Calculated properties

r2SCAN run on LiNiP2O7 in C2, ε_biax = -0.8% in the (100) plane finished: maximum spin magnetic moment on a single atom = 0.957 μB, elastic strain energy = 1.016 meV per atom, avg. in-plane stress (+ = tension) = -2.040 GPa
PBEsol run on Nb3VSe4Te4 in P3m1, ε_biax = +1% in the (10-10) plane finished: maximum spin magnetic moment on a single atom = 0.772 μB
PBE run on V5SiBi2 in I4/mcm finished: maximum spin magnetic moment on a single atom = 0.000 μB
r2SCAN run on Sr2LuVO6 in Fm-3m finished: maximum spin magnetic moment on a single atom = 0.000 μB
r2SCAN run on LiCrTiO4 (lithium chromium titanate) in Imma finished: maximum spin magnetic moment on a single atom = 2.820 μB
PBE run on MnAl12Pb16 in Cm finished: maximum spin magnetic moment on a single atom = 3.350 μB
revPBE run on CdMnO2 in R-3m, (0001) biaxial strain, ε_∥ = +2.25%, ε_⊥ = 0 (remark: not the ground state) finished: maximum spin magnetic moment on a single atom = 4.393 μB
PBE run on MgLa2Ni2 in P4/mbm finished: maximum spin magnetic moment on a single atom = 0.000 μB
rev-vdW-DF2 run on MnBi2Te4 in R-3m, ε_biax = -1.5% in the (0001) plane finished: maximum spin magnetic moment on a single atom = 4.143 μB, elastic strain energy = 3.067 meV per atom, avg. in-plane stress (+ = tension) = -1.022 GPa [experiment: unstrained MnBi2Te4 (R-3m): ordered moment = 4.04 μB (for Mn, 10 K, neutron powder diffraction)]
PBE run on Ca3Ni7Si4 in Pnnm finished: maximum spin magnetic moment on a single atom = 0.000 μB
HSE06 run on Cr3Te4 in C2/m finished: maximum spin magnetic moment on a single atom = 3.644 μB [experiment: ordered moment = 2.68 μB (monoclinic, single crystal, for Cr, 3 K, field-dependent magnetization M(H))]
r2SCAN run on TiMnMoO7 in P-1 finished: maximum spin magnetic moment on a single atom = 2.790 μB
PBEsol run on PdNi2 in Immm, ferromagnetic (110) sheets with alternating magnetization finished: maximum spin magnetic moment on a single atom = 0.121 μB
HSE06 run on MnO (manganese(II) oxide) in R-3m, ε_biax = -3% in the (0001) plane (remark: doubtful: differences from other cells or methods may come from unequal k-meshes, smearings or other settings) finished: maximum spin magnetic moment on a single atom = 4.234 μB [experiment: unstrained MnO (NaCl type, rhombohedrally distorted, R-3m): ordered moment = 4.7 μB (for Mn)]
HSE06 run on LiLa2FeO6 in R-3, +1.2% biaxial strain in the (0001) plane finished: maximum spin magnetic moment on a single atom = 2.619 μB
PBE+U run on Ba2Mn3O5 in C2/m finished: maximum spin magnetic moment on a single atom = 4.520 μB
PBE+U run on AgGaVO4 in Imma finished: maximum spin magnetic moment on a single atom = 1.090 μB
PBE run on Fe8Ni4P5 in I4/m finished: maximum spin magnetic moment on a single atom = 1.130 μB
PBE run on BaFe2ZrO6 in R3 finished: maximum spin magnetic moment on a single atom = 3.713 μB, hole effective mass (harmonic mean over directions) = 2.331 m_0
mBJ run on MnSb2F12 in P-1 finished: maximum spin magnetic moment on a single atom = 4.687 μB
LDA run on Fe4C in Pm-3m finished: maximum spin magnetic moment on a single atom = 2.686 μB
PBE+D3(BJ) run on VSnS4 in P3m1 finished: maximum spin magnetic moment on a single atom = 1.111 μB
PBE+U run on Cs4K2Co2O5 in C2/m finished: maximum spin magnetic moment on a single atom = 2.520 μB
r2SCAN run on manganese aluminate spinel in Fd-3m finished: maximum spin magnetic moment on a single atom = 4.352 μB [experiment: ordered moment = 3.91 μB (cubic, for Mn, 4.2 K)]
r2SCAN run on Sr3CdIrO6 in R-3c, ε_biax = +1.6% in the (0001) plane finished: maximum spin magnetic moment on a single atom = 0.436 μB
r2SCAN run on Ag2MnSi2O6 in Fdd2 finished: maximum spin magnetic moment on a single atom = 4.480 μB
r2SCAN run on LiCo2O4 in Imma finished: maximum spin magnetic moment on a single atom = 2.759 μB
WC run on CdMnS2 in R3m (remark: not the ground state) finished: maximum spin magnetic moment on a single atom = 4.184 μB
WC run on CrFeAs2 in Pmc21 finished: maximum spin magnetic moment on a single atom = 1.204 μB
r2SCAN run on MgNiCr3O8 in P21 finished: maximum spin magnetic moment on a single atom = 2.320 μB
HSEsol run on Ta3VO8 in P2/m, +2% biaxial strain in the (001) plane finished: maximum spin magnetic moment on a single atom = 2.247 μB
PBE run on MnZnTi2O6 in R3, +2.25% shear deformation between [1-100] and [11-20] finished: maximum spin magnetic moment on a single atom = 4.230 μB, elastic strain energy = 1.258 meV per atom, shearing stress = 1.664 GPa